We ran DFT-PBEsol on BaCdIn3 (#119) and found that its lowest Γ-point phonon frequency excluding acoustic modes (imaginary reported as negative) is 31.46 1/cm.

When KTaP2 (I-42d) is calculated with DFT-r2SCAN, the lowest Γ-point phonon frequency excluding acoustic modes (imaginary reported as negative) is 33.80 1/cm.

We ran DFT-r2SCAN on TiAlH6 (#148) (cell parameters taken from CrAlH6) (remark: doubtful: the run may have ended in a false, metastable or unconverged electronic or spin state) and found that its calculated bandgap energy is 0.0 eV.

We ran SCAN on TaW2MoAs4 (#25) and found that its D(E) averaged from about 0.2 eV below to about 0.2 eV above E_F is 0.473 states/eV per atom.

When K2ScSbTe3S (#6) is calculated with DFT-PBEsol (remark: doubtful), the electron band mass is 0.23 m₀.

When IrNi4 (#87) is calculated with DFT-PBEsol, the C13 is 206.3 GPa, the C33 is 334.3 GPa, the C44 is 155.5 GPa, the maximum site-projected spin moment is 0.277 μ_B, the Hill-averaged Poisson ratio is 0.307 and the longitudinal acoustic velocity (polycrystalline average) is 5.619 km s⁻¹.

When NaInTe2 (C2) is calculated with DFT-r2SCAN, the volume is 33 Å³/atom. As measured, NaInTe2 (I4/mcm) has a volume of 31.53 Å³/atom (diffraction).

When Al2BPAs2 (#156) (+1% biaxial strain parallel to (0001)) is calculated with DFT-PBEsol, the total energy per atom referenced to zero strain is 1.911 meV/atom and the average in-plane stress (tensile positive) is 1.619 GPa.

When Pb2CdS3 (#71) is calculated with SevenNet-l3i5 (machine-learned potential), the volume is 25 Å³/atom.

We ran DFT-PBEsol on InGa4As5 (#82) and found that its formation energy per atom is -0.3 eV/atom.

When SrP2O6 (#12) is calculated with TASK, the directional harmonic mean hole mass ⟨1/m_h*⟩⁻¹ is 2.475 m₀.

When LaZn (#74) is calculated with DFT-r2SCAN, the D_calc is 6.731 g cm⁻³, the average nearest-neighbor distance ⟨d_NN⟩ is 2.886 Å, the unit cell dimension a is 3.735 Å, the lattice constant b is 5.064 Å, the unit-cell parameter c is 10.66 Å and the mean distance between the zinc site and the 2 closest atoms is 2.555 Å.

When CdAsP (#24) is calculated with SevenNet-l3i5 (machine-learned potential), the volume is 25 Å³/atom.

We ran DFT (LDA) on Cd3MgSTe3 (#160) and found that its formation energy per atom is -0.5 eV/atom.

We ran rVV10 on TaPt2SSe5 (#156) and found that its formation energy per atom is -0.5 eV/atom.

When Be2Mg3Se5 (#160) is calculated with TASK, the directional harmonic mean hole mass ⟨1/m_h*⟩⁻¹ is 0.738 m₀.

We ran DFT-r2SCAN on tetragonal SiS2 (+0.8% biaxial strain parallel to (001)) and found that its total energy per atom referenced to zero strain is 0.177 meV/atom and its average in-plane stress (tensile positive) is 0.208 GPa.

When Sc2InN3 (#164) (under uniaxial strain of -0.5% in the [0001] direction) is calculated with DFT (LDA), the calculated lowest direct band-gap energy E_dir is 2.057 eV.

When L12 FePt3 (Pm-3m) is calculated with WC (remark: not the ground state), the magnetic moment is 1.1 μB per atom. Experimentally, FePt3 (disordered, Fm-3m) has a saturation moment per atom of 1 μB (disordered by plastic deformation, 24.9 at.% Fe).

We ran DFT-PBEsol on InGa3Al2P6 (#25) and found that its bulk modulus B is 82 GPa.

When RuNiAgAl2 (#107) is calculated with optB86b-vdW, the formation energy per atom is -0.4 eV/atom.

We ran HISS on NbWSi (#62) and found that its volume is 15 Å³/atom.

We ran DFT-HSE06 on LiIrO2 (#166) and found that its bulk modulus B is 133 GPa.

We ran B3LYP on plattnerite (PbO2) (under uniaxial strain of -1.5% in the [100] direction) and found that its volume is 14 Å³/atom. Measurements on unstrained PbO2 (P42/mnm) find a volume of 13.88 Å³/atom (diffraction).